Calculated properties

In experiments on unstrained Sb2SeTe2 (rhombohedral tetradymite-type, R-3m), the highest zone-centre phonon is 168 cm⁻¹ (300 K, polarised micro-Raman). tetradymite-type Sb₂SeTe₂ (+0.8% biaxial strain in the (0001) plane) was studied in PET-OMat-S+D3(BJ) (machine-learned potential) (remark: without LO-TO splitting), where its highest phonon wavenumber at q = 0 (without LO–TO splitting) equals 176 cm⁻¹. alpha-SnO (P4/nmm) (+2.4% biaxial strain in the (001) plane) was studied in rev-vdW-DF2 (remark: without LO-TO splitting), where its highest phonon wavenumber at q = 0 (without LO–TO splitting) equals 402 cm⁻¹. A 2D sheet of WS₂ (-1% biaxial strain in its plane) was studied in PBE (remark: without LO-TO splitting), where its highest phonon wavenumber at q = 0 (without LO–TO splitting) equals 431 cm⁻¹. Within LDA, ordered GaP₀.₅As₀.₅ (Pmn2₁) (remark: without LO-TO splitting) is found to have a highest phonon wavenumber at q = 0 (without LO–TO splitting) of 373 cm⁻¹. CoV2 (Fm-3m) was studied in r2SCAN (remark: without LO-TO splitting), where its highest phonon wavenumber at q = 0 (without LO–TO splitting) equals 259 cm⁻¹. Mg4ZrN4 (P-43m) was studied in PBE (remark: without LO-TO splitting), where its highest phonon wavenumber at q = 0 (without LO–TO splitting) equals 646 cm⁻¹. LiNbO3-type LiTaO₃ (+2.4% biaxial strain in the (0001) plane, other dimensions held) was studied in PBEsol (remark: without LO-TO splitting), where its highest phonon wavenumber at q = 0 (without LO–TO splitting) equals 889 cm⁻¹. AlTaC₂ (P3m1) was studied in PET-OMat-S (machine-learned potential) (remark: without LO-TO splitting), where its highest phonon wavenumber at q = 0 (without LO–TO splitting) equals 693 cm⁻¹. Within PET-MAD-S 1.6 (machine-learned potential), ZnSiN₂ (R3m) (-2.4% biaxial strain in the (0001) plane, other dimensions held) (remark: without LO-TO splitting) is found to have a highest phonon wavenumber at q = 0 (without LO–TO splitting) of 1056 cm⁻¹. Within PBE, ordered Cd₀.₅Zn₀.₅O (P3m1) (remark: without LO-TO splitting) is found to have a highest phonon wavenumber at q = 0 (without LO–TO splitting) of 508 cm⁻¹. When GaAs (P63mc) is measured, the highest zone-centre phonon is 267 cm⁻¹ (nanostructure, Raman scattering at room temperature). wurtzite GaAs (P63mc) (+3% biaxial strain in the (0001) plane) was studied in PBE (remark: without LO-TO splitting), where its highest phonon wavenumber at q = 0 (without LO–TO splitting) equals 239 cm⁻¹. Within PET-MAD-S 1.6 (machine-learned potential), ordered Na₀.₇₅Rb₀.₂₅F (Cmmm) (remark: without LO-TO splitting) is found to have a highest phonon wavenumber at q = 0 (without LO–TO splitting) of 334 cm⁻¹. Rb3Na2Br5 (I4/mmm) was studied in PBE (remark: without LO-TO splitting), where its highest phonon wavenumber at q = 0 (without LO–TO splitting) equals 146 cm⁻¹. ordered Sn₀.₁₂₅Si₀.₈₇₅ (P4̄3m) (+1.5% uniaxial strain along [110]) was studied in r2SCAN (remark: without LO-TO splitting), where its highest phonon wavenumber at q = 0 (without LO–TO splitting) equals 486 cm⁻¹. Within MACE-MPA-0+D3(BJ) (machine-learned potential), ordered GaTe₀.₅Se₀.₅ (P3m1) (+0.8% biaxial strain in the (0001) plane) (remark: without LO-TO splitting) is found to have a highest phonon wavenumber at q = 0 (without LO–TO splitting) of 268 cm⁻¹. Within rigid-ion Morse (force field), Mg2SnGeO6 (R3) (remark: without LO-TO splitting) is found to have a highest phonon wavenumber at q = 0 (without LO–TO splitting) of 805 cm⁻¹. Within MACE-MPA-0 (machine-learned potential), BaSrVSnO₆ (P3m1) (remark: without LO-TO splitting) is found to have a highest phonon wavenumber at q = 0 (without LO–TO splitting) of 633 cm⁻¹. Within SevenNet-0+D3(BJ) (machine-learned potential), Sr₂ZrTiO₆ (Amm2) (remark: without LO-TO splitting) is found to have a highest phonon wavenumber at q = 0 (without LO–TO splitting) of 762 cm⁻¹. InGaSe3 (P63/mmc) was studied in PET-MAD-S 1.6 (machine-learned potential) (remark: without LO-TO splitting), where its highest phonon wavenumber at q = 0 (without LO–TO splitting) equals 264 cm⁻¹. alpha-Ta2C (P-3m1) (-2.4% biaxial strain in the (0001) plane) was studied in PET-MAD-S 1.6 (machine-learned potential) (remark: without LO-TO splitting), where its highest phonon wavenumber at q = 0 (without LO–TO splitting) equals 628 cm⁻¹. Within MACE-MPA-0 (machine-learned potential), RbLi₄La (P6/mmm) (-2% uniaxial strain along [0001]) (remark: without LO-TO splitting) is found to have a highest phonon wavenumber at q = 0 (without LO–TO splitting) of 263 cm⁻¹. Within MACE-MPA-0 (machine-learned potential), SrMgNb₂O₆ (P4/mmm) (remark: without LO-TO splitting) is found to have a highest phonon wavenumber at q = 0 (without LO–TO splitting) of 709 cm⁻¹. YSi₂TaO₈ (I4̄m2) was studied in PBEsol (remark: without LO-TO splitting), where its highest phonon wavenumber at q = 0 (without LO–TO splitting) equals 1046 cm⁻¹. Within PBEsol, Y₂InN₃ (P3̄m1) (remark: without LO-TO splitting) is found to have a highest phonon wavenumber at q = 0 (without LO–TO splitting) of 561 cm⁻¹.